First-principles data

formula, symmetry, system, method, result, expt.
BaCd2O3, Cmcm, -, hybrid DFT (HSE06), net magnetic moment μ 0.00 μB/atom, -
Cs3CoBr5, Pnma, -, r²SCAN+U+rVV10, average volume per atom 38.2 Å³/atom, Cs3CoBr5 (I4/mcm): volume 37.39 Å³/atom (diffraction)
BaThN2, R-3m, -, hybrid DFT (HSE06), calculated smallest direct gap 0.97 eV, -
NbRh4In3, I4/mmm, -, DFT (r2SCAN), E_f -0.53 eV per atom, -
CsNiO2, C2/m, -, DFT (r2SCAN), E_f -1.33 eV per atom, -
Sc2Au(012) surface, Pnma, -, DFT (r2SCAN), work function 3.43 eV, -
NiCuAl, Cmcm, -, the RPA on the bulk modulus (on r²SCAN's orbitals), B0 (RPA) 145 GPa, -
gamma-vanadium dihydride, -, non-spin-polarized, DFT (r2SCAN), E_f -0.24 eV per atom, -
CaPd3Si2, C2/m, -, DFT (r2SCAN), volumetric mass density 6.85 g/cm^3; decomposition energy (negative if stable) 25 meV/atom; cohesive energy (E_coh) 4.74 eV per atom; DOS at EF 0.40 per eV per atom, -
KLiF2, P4/nmm, -, DFT (r2SCAN), net magnetic moment μ 0.00 μB/atom, -
orthorhombic perovskite strontium zirconate, Pnma, -, hybrid DFT (HSE06), net magnetic moment μ 0.00 μB/atom, -
Ta3AlC2, P6_3/mmc, -, DFT (r2SCAN), modulus of rigidity 170 GPa; tensile modulus 412 GPa, -
CuZnW2O8, P-1, -, r²SCAN+U, bulk elastic modulus 141 GPa, -
Mn5O8, C2/m, -, PBE0, calculated bandgap 3.41 eV, -
Na5GaGe2, P2_1/m, -, TASK, "calculated Eg,dir^TASK − Eg,fund^TASK 0.17 eV", -
dicalcium germanide, Pnma, -, hybrid DFT (HSE06), calculated bandgap 0.74 eV, -